Formula & Space group & Case & Theory & Remark & Bulk modulus [GPa] & expt. \\
\hline
titanium dioxide(B) & C2/m, #12 & - & rigid-ion Morse (force field) & doubtful: it relaxed to a cell whose proportions differ from the given one's by over 8% & 120 & TiO2 (rutile, P42/mnm): bulk modulus = 217.1 GPa \\
TaWMo2P4 & Pmm2 & - & GGA-PBE & - & 219 & - \\
wurtzite boron phosphide & P6_3mc, #186 & - & r²SCAN+D3(BJ) & - & 173 & BP (F-43m): bulk modulus = 173 GPa \\
rhombohedral ZrVCN & R3m, #160 & - & PET-OMAD-S (machine-learned potential) & - & 253 & - \\
orthorhombic Ge2O3 & Cmcm, #63 & - & DFT-LDA & - & 88 & - \\
Cs2Pt3S2Se2 & Fmm2 & - & PET-OMAD-S+D3(BJ) (machine-learned potential) & - & 29 & - \\
trigonal NbTaC2 & P-3m1, #164 & - & GGA-PBEsol & - & 302 & - \\
monoclinic Mo3CrN2 & C2/m, #12 & - & PET-OMat-S (machine-learned potential) & - & 261 & - \\
rock-salt indium nitride & - & - & PET-OMAD-S (machine-learned potential) & - & 172 & bulk modulus = 170 GPa \\
cubic CrPbO3 & Pm-3m, #221 & - & PBEsol+U & not the ground state & 185 & bulk modulus = 60 GPa (powder, 300 K, synchrotron X-ray diffraction in a diamond-anvil cell with neon) \\
orthorhombic Hg2SSe & Pmc2_1, #26 & - & GGA-PBEsol & - & 55 & - \\
diamond cubic silicon & Fd-3m, #227 & - & WC & - & 90 & bulk modulus = 98 GPa (isothermal) \\
cubic SnHgNb6 & Pm-3, #200 & - & MACE-MPA-0 (machine-learned potential) & - & 122 & - \\
TaW7 & P2/m & - & PET-OMat-S (machine-learned potential) & - & 281 & - \\
trigonal GePbCSn & P3m1, #156 & - & SevenNet-l3i5 (machine-learned potential) & - & 50 & - \\
cubic titanium nitride & Fm-3m, #225 & using the TiC cell parameters & GGA-PBEsol & - & 230 & unstrained TiN (rock-salt, Fm-3m): bulk modulus = 318 GPa \\
rhombohedral HgBaF4 & R-3m, #166 & - & GGA-PBEsol & - & 77 & - \\
cubic PtScSb & F-43m, #216 & using the ScNiSb cell parameters & PET-OMat-S (machine-learned potential) & - & 210 & - \\
hexagonal tungsten disilicide & - & - & GGA-PBEsol & - & 235 & WSi2 (I4/mmm): bulk modulus = 222 GPa \\
ScCuZn & Cmcm & - & GGA-PBEsol & - & 102 & - \\
NiS & Fm-3m & - & DFT-LDA & - & 170 & NiS (NiAs type, P63/mmc): bulk modulus = 156 GPa (isothermal, powder XRD) \\
orthorhombic lead scandium tantalate & Amm2, #38 & - & r2SCAN meta-GGA & - & 117 & - \\
cubic PtPd3 & Pm-3m, #221 & using the Fe3Pt cell parameters & EAM (force field) & - & 532 & - \\
cubic gallium arsenide & - & - & GGA-PBEsol & - & 69 & bulk modulus = 75.5 GPa \\
orthorhombic Ni2PtFe & Pmmm, #47 & - & EAM (force field) & - & 188 & - \\
rhombohedral NiCdO2 & R-3m, #166 & - & MACE-MPA-0 (machine-learned potential) & - & 176 & - \\
orthorhombic Zr2HfBa3O9 & Cmmm, #65 & - & MACE-MPA-0 (machine-learned potential) & - & 153 & - \\
WMnO4 & Cmmm & - & GGA-PBE & - & 127 & WMnO4 (P2/c): bulk modulus = 131 GPa (single crystal, high-pressure single-crystal diffraction of Macavei and Schulz) \\
orthorhombic SiGe & Imm2, #44 & - & GGA-PBE & - & 74 & - \\
monoclinic BAl2AsSb2 & Cm, #8 & - & GGA-PBEsol & - & 72 & - \\
marcasite-type osmium diphosphide & - & - & r2SCAN meta-GGA & - & 225 & - \\
trigonal GaAl2Sb2As & P3m1, #156 & - & PET-OMat-S (machine-learned potential) & - & 50 & - \\